[PBE] D019 Co3W, neutral interstitial oxygen (O_i), calculated in a cell of 24 atoms: density of states within about 0.4 eV of the Fermi level = 0.855 states/eV per atom, spin polarisation near the Fermi level = -4.64 %, net spin moment of the cell = 4.672 μB, largest spin moment on one atom = 0.522 μB
[r2SCAN] Ni2Pd2SiGe3 [Pm, monoclinic], aluminum-for-silicon substitution (Al_Si), sublattice concentration 1/4: density of states within about 0.4 eV of the Fermi level = 0.309 states/eV per atom
[PBEsol] Ga2FeHf6 [P-62m, hexagonal], neutral gallium vacancy (V_Ga), calculated in a cell of 27 atoms: density of states within about 0.4 eV of the Fermi level = 1.057 states/eV per atom
[SCAN] L12 FeNi3 [Pm-3m, cubic]: density of states within about 0.4 eV of the Fermi level = 0.614 states/eV per atom, spin polarisation near the Fermi level = -58.01 %, largest spin moment on one atom = 3.153 μB; vs observed: ordered moment = 2.97 μB (for Fe, neutron diffraction)
[vdW-DF2] Cu4PtCo2 [R3m, rhombohedral], (0001) biaxial strain, ε∥ = -3.6%: density of states within about 0.4 eV of the Fermi level = 0.725 states/eV per atom, spin polarisation near the Fermi level = -55.38 %, largest spin moment on one atom = 1.621 μB
[WC] ZnLi2Si3 [Cm, monoclinic]: density of states within about 0.4 eV of the Fermi level = 0.167 states/eV per atom
[r2SCAN] AlTa3C2 MAX phase: density of states within about 0.4 eV of the Fermi level = 0.181 states/eV per atom
[r2SCAN] GaMg2Be9 [P-62m, hexagonal]: density of states within about 0.4 eV of the Fermi level = 0.168 states/eV per atom, shear modulus (Hill average) = 62.21 GPa, Young's modulus (Hill average) = 150.2 GPa, highest zone-centre vibration of the computed cell = 614.0 cm⁻¹